DFT results

Sb3S4Cl (space group P2_1/m, #11) by DFT-HSE06 → theoretical band gap Eg 1.78 eV
1T-Nb2CS2 by r2SCAN+D3 → theoretical band gap Eg 0.00 eV [expt.: Nb2CS2 (MXene): band gap = 0 eV (a metal, no gap)]
Sr2Rh3As (space group R-3m, #166) by DFT-r2SCAN → theoretical band gap Eg 0.00 eV
SrSnSe2 (space group R-3m, #166) by DFT-r2SCAN → theoretical band gap Eg 1.37 eV
rhombohedral ZnIn2S4 (space group R3m) by DD-RSH-CAM with spin-orbit coupling → theoretical band gap Eg 1.47 eV [expt.: band gap = 2.99 eV (single crystal, 91 K, optical absorption)]
BaZn2V2O8 (space group P-3, #147) by DFT-HSE06 → theoretical band gap Eg 5.32 eV
ScFeC2 (space group P4/nmm, #129) by DFT-r2SCAN → theoretical band gap Eg 0.00 eV
zinc hydroxide (Zn(OH)2) (space group Cmc2_1, #36) by r2SCAN+D4 → theoretical band gap Eg 2.88 eV
Cs2LiIrI6 (space group Fm-3m, #225) by DFT-HSE06 → theoretical band gap Eg 1.76 eV
Pb3I2Br4 (space group P-3m1) by DFT-HSE06 → theoretical band gap Eg 3.12 eV
ThAsN (space group I4/mmm, #139) by DFT-r2SCAN → theoretical band gap Eg 0.00 eV
scandium niobate (ScNbO4) (space group C2, #5) by DFT-r2SCAN → theoretical band gap Eg 2.76 eV [expt.: ScNbO4 (P2/c): optical gap = 4.8 eV (from a fit with excitons, not a Tauc plot, at room temperature, by diffuse reflectance, on a powder)]
KAgCrO4 (space group P6_3, #173) by DFT-HSE06 → theoretical band gap Eg 3.53 eV
Li3CuS2 (space group P-4m2, #115) by DFT-HSE06 → theoretical band gap Eg 3.38 eV
Li4ZrPt3Au2 (space group P4/mmm) by DFT-r2SCAN → theoretical band gap Eg 0.00 eV
MgSb2O4 (space group P42/mbc) by DFT-HSE06 → theoretical band gap Eg 3.42 eV